At the PET-OMAD-S (machine-learned potential) level, a (001) slab of B20 AlPt (P2₁3) (film thickness 9.7 Å) shows a surface energy γ of 1.56 J/m2.
At the GGA-PBE level, an ultrathin sheet of Hf₂SnS₆ shows a VBM depth below vacuum of 6.49 eV.
At the GGA-PBEsol level, a neutral Sn vacancy (site 1 of 2) in Sn2GeSiO8 (Cmm2) (24-atom cell) shows a M_tot per cell of 3.937 Bohr magnetons and a maximum local spin moment of 0.469 Bohr magnetons.
According to PET-OMAD-S (machine-learned potential), In₂Al₂AsSb₃ (Pm) has a v_t (polycrystal) of 2.100 km/s and a Debye temperature from elastic constants of 224.9 K.
According to HSE06@PBE, a neutral selenium-on-sulfur antisite in Ga₄Se₃S (P3m1) (32-atom simulation cell) has a calculated largest energy gap near the Fermi level of 1.691 eV and a calculated gap between the highest occupied and lowest unoccupied levels of 1.691 eV.
According to GGA-PBE, MgAl₂ (Cmcm) has an average DOS within approximately ±0.2 eV of the Fermi level of 0.415 states/eV per atom.
At the GGA-PBEsol level, a (010) slab of Li₂PdO₂ (Immm) (film thickness 3.8 Å) (remark: doubtful: it includes the strain energy of another functional's geometry) shows a surface energy γ of 0.66 J/m2.
At the GGA-PBEsol level, a (001) slab of rock-salt strontium oxide (film thickness 15.6 Å) shows a calculated minimum direct band gap of 2.569 eV. In experiments on bulk SrO (NaCl type, Fm-3m), the smallest direct gap is 5.79 eV (single crystal, 2 K, direct gap at X point).
According to rSCAN, a sheet of LiCuBr2 (P-4m2) (2 layers) has a VBM depth below vacuum of 5.70 eV.
According to r²SCAN, a neutral vacant titanium site in rutile (titanium dioxide) (24-atom simulation cell) has a mean outward NN displacement Δr around the defect of 0.204 Å and a maximum host-atom displacement of 0.562 Å.
At the PET-MAD-S 1.6 (machine-learned potential) level, TiPdSi₂ (Pmn2₁) shows a wavenumber of the lowest-lying optical phonon at the Brillouin zone centre (negative if imaginary) of 83.82 cm-1.
According to r²SCAN, the (100) surface of WMo (C2/m) (8.9 Å film) has a calculated energy band gap of 0.00 eV.
According to RPBE+D3, a (110) slab of CuAl (P4/mmm) (film thickness 6.2 Å) has an E_vac − E_F of 4.33 eV.
According to PET-MAD-S 1.6+D3(BJ) (machine-learned potential), the neutral fluorine interstitial in 2H-tungsten diselenide (+2.4% biaxial (0001) strain, 24-atom supercell, Se-rich conditions) has a formation enthalpy of -0.97 eV.
At the PBE+D3 level, a (100) slab of K₂Na₃Cl₅ (I4/mmm) (film thickness 4.2 Å) (remark: doubtful: it includes the strain energy of another functional's geometry) shows a surface energy γ of 0.35 J/m2.
According to PBE+D3(BJ), indium monotelluride (InTe) (P6̄m2) has a formation energy per atom of -0.27 eV/atom. When InTe (I4/mcm) is measured, the formation enthalpy is -17.2 kcal/mol (298 K).
According to BLYP, a (112̄0) slab of α-germanium telluride (film thickness 12.5 Å) has a VBM depth below vacuum of 4.38 eV.
According to LDA, a (001) slab of tetragonal rutile vanadium dioxide (film thickness 5.7 Å) has a calculated energy band gap of 0.00 eV. In experiments on bulk VO2 (phase not stated), the band gap is 0.6 eV (insulating phase).
At the PBE+D3(BJ) level, a sheet of ZrTe2 (P-3m1) (5 layers) shows an energy of cleavage of 0.63 J/m2.
At the SevenNet-0+D3(BJ) (machine-learned potential) level, a neutral vacant nitrogen site (5-fold site) in Ca₃BN₃ (P4/mmm) (28-atom host supercell, chemical potentials taken from the elemental phases) shows a formation enthalpy of 3.61 eV.
At the GGA-PBEsol level, the (110) surface of Fe2CoNi (P4/mmm) (8.2 Å film) (remark: doubtful: it includes the strain energy of another functional's geometry) shows a surface energy γ of 2.26 J/m2.
According to rev-vdW-DF2, a (101̄1) slab of Ga₃Ge₂ (R3̄m) (film thickness 10.5 Å) has an E_vac − E_F of 4.28 eV.
According to GGA-PBEsol, a (101̄0) slab of delafossite copper scandium oxide (R3̄m) (film thickness 5.5 Å) has a ⟨d_NN⟩ of 1.820 Å, a slab thickness between the outermost nuclei of 6.304 Å and a shortest interatomic contact of 1.778 Å.
At the GGA-PBE level, substitutional palladium in face-centered cubic gold (1/27 substitution) shows a lattice parameter a of 4.148 Å, an average distance from the impurity site to the 12 nearest atoms of 2.916 Å and a change in cell volume per atom of -0.584 %.
According to LDA, bismuth selenoiodide (BiSeI) (Pnma) (remark: doubtful: it includes the strain energy of another functional's geometry) has a formation energy per atom of -0.55 eV/atom. When BiSeI (Pnma) is measured, the formation enthalpy is -103 kJ/mol (at 298 K, by electromotive force measurements).
According to GGA-PBE, BaSrTiPbO₆ (Cm) has an electron effective mass of 0.37 m_0.
At the r2SCAN+D3(BJ) level, the neutral tin self-interstitial in vacancy-ordered double perovskite cesium hexachlorostannate (Fm3̄m) (36-atom simulation cell) (remark: doubtful: the moment doesn't fit the electron count, so bands are partly filled on this k-mesh) shows a M_tot per cell of 1 Bohr magnetons and a maximum local spin moment of 0.112 Bohr magnetons.
According to rSCAN, a (100) slab of tetragonal zirconium oxysulfide (film thickness 9.0 Å) (remark: doubtful: it includes the strain energy of another functional's geometry) has a surface energy γ of 0.99 J/m2.
At the WC level, a (010) slab of Hf₂ZrCN₂ (Imm2) (film thickness 4.6 Å) shows an E_vac − E_F of 2.25 eV.
According to HSE06@PBE, an ultrathin sheet of SnPt₂S₆ (P3̄1m) (2 ML) has a calculated energy band gap of 2.44 eV.
According to GGA-PBE, a neutral vacant silicon site (site 5 of 5) in Si₅GeN₈ (Pm) (28-atom simulation cell) has a mean outward NN displacement Δr around the defect of 0.174 Å and a maximum host-atom displacement of 0.236 Å.
According to PET-OMAD-S (machine-learned potential), Y9ScIn2N12 (C2/m) has a bulk modulus of 165 GPa.